DFT results

crystal	symmetry	system	functional	remark	result	lab value
BaPbZr2O6	Amm2	neutral Ba interstitial, 30-atom cell	PBE	-	computed largest energy gap near the Fermi level 1.640 eV; computed ε(lowest unoccupied) − ε(highest occupied) 0.305 eV	-
Ag₇In₃	P3m1	-	PBE+D3(BJ)	-	lattice parameter a 2.996 Å; c-axis length 24.63 Å	-
PdPtSn₈	C222	(100) slab, d_slab = 6.4 Å	PBE	-	electronic density of states near the Fermi level (within about 0.2 eV) 0.319 states/eV per atom	-
perovskite CaMnO₃	Pnma	(100) slab, d_slab = 5.3 Å	LDA	not the ground state	maximum site-projected spin moment 2.535 Bohr magnetons	-
LiZrTa	P6₃/mmc	-	PET-OMat-S (machine-learned potential)	-	cell volume per atom 18.0 Å³/atom	-
Hf₂ZrC₃	Immm	(001) slab, d_slab = 19.5 Å	r2SCAN	doubtful: it includes the strain energy of another functional's geometry	surface energy σ 3.94 J/m^2	-
ZrMoTe₈	P422	-	vdW-DF-C09	-	enthalpy of formation -0.31 eV atom⁻¹	-
ordered Ga₀.₄Al₀.₆P	Cm	-	PBEsol	-	computed bandgap 1.46 eV	-
ordered Zr₀.₅Ti₀.₅S₂	P2₁/m	(010) slab, d_slab = 5.5 Å	PBE	doubtful: it includes the strain energy of another functional's geometry	surface energy σ 0.63 J/m^2	-
CoNi₃B₂	Fmm2	(110) slab, d_slab = 5.4 Å	PBE	-	work function 4.81 eV	-
wurtzite Si₀.₅Ge₀.₅	-	(112̄0) slab, 7.8 Å thick hydrogen-passivated film	LDA	-	valence band maximum below the vacuum level 4.90 eV	-
ferroelectric LiNbO₃	-	-	r2SCAN	-	cell volume per atom 10.6 Å³/atom	volume 10.62 Å³/atom (diffraction)
ordered In₀.₂₅Ga₀.₇₅Se₀.₇₅S₀.₂₅	P3m1	As_Se (site 1 of 3), 1/12 substitution	PBE+D3(BJ)	-	energy of substitution 1.48 eV	-
B₃As₂Sb	Imm2	-	PBE	-	computed minimum direct band gap 1.500 eV	-
anosovite-type Ta₃N₅	-	(001) slab, d_slab = 20.7 Å	PBE0@PBE	-	computed bandgap 3.05 eV	-
ZrMo2N3	Cmc21	-	BLYP	doubtful: it includes the strain energy of another functional's geometry	enthalpy of formation -0.87 eV atom⁻¹	-
Mg₂ZnCl₆	C2/m	-	PBE+D3(BJ)	-	harmonic mean of the directional hole effective masses 1.487 mₑ	-
BTaO₄	I4₁/amd	(110) slab, d_slab = 13.2 Å	r2SCAN	-	surface energy σ 1.80 J/m^2	-
Ti2ReRu	Fm-3m	-	PBE	-	lattice parameter a 6.200 Å	-
AlBN₂	R3m	-	HSE06@PBE	-	computed minimum direct band gap 5.374 eV	-
YMn₂O₄	C2/c	-	vdW-DF-cx	not the ground state	maximum site-projected spin moment 4.543 Bohr magnetons	-
ZrO2	P42/nmc	(100) surface, 9.1 Å film	r2SCAN+rVV10	doubtful: it includes the strain energy of another functional's geometry	surface energy σ 1.85 J/m^2	ZrO2 (tetragonal, P42/nmc): mean surface energy 0.9 J/m² (powder, nanostructure, surface enthalpy, nanocrystalline, area from XRD crystallite size, oxide melt solution calorimetry)
Co2Cu	P2/m	-	r2SCAN+rVV10	-	net magnetization 1.23 μB/atom	-
NbVO5	Cm	-	r2SCAN+rVV10	-	enthalpy of formation -2.68 eV atom⁻¹	-
Na2CdSnSe4	C2/m	(010) surface, 4.0 Å film	PET-OMat-S (machine-learned potential)	-	surface energy σ 0.10 J/m^2	-
KMnFeAs₂	Cmme	(110) slab, d_slab = 7.3 Å	LDA	-	net magnetization 0.72 μB/atom	-
ordered ZrS₀.₅Se₁.₅	Cm	-	revTPSS	doubtful: it includes the strain energy of another functional's geometry	enthalpy of formation -1.45 eV atom⁻¹	-
Ca₂Mg₄AsBi₃	P3m1	v_Mg× (site 1 of 4), 30-atom cell, chemical potentials of the pure elements	PET-OMat-S+D3(BJ) (machine-learned potential)	-	E_form 1.69 eV	-
TiSi	Cmmm	-	PBEsol	-	lattice parameter a 3.635 Å; lattice constant b 4.110 Å; c-axis length 3.789 Å	-
ordered Cs₀.₅K₀.₅BiO₃	Fm3̄m	-	PBE+D3(BJ)	-	incompressibility 77 GPa	-
Fe₆Co₆PtNi	P4mm	-	PBE	-	electronic density of states near the Fermi level (within about 0.4 eV) 0.850 states/eV per atom; spin polarisation in the vicinity of the Fermi level -59.62 %; maximum site-projected spin moment 2.807 Bohr magnetons	-
ordered Ga₀.₈Al₀.₂P	R3m	(112̄0) slab, d_slab = 3.8 Å	LDA	-	electron affinity 3.83 eV	-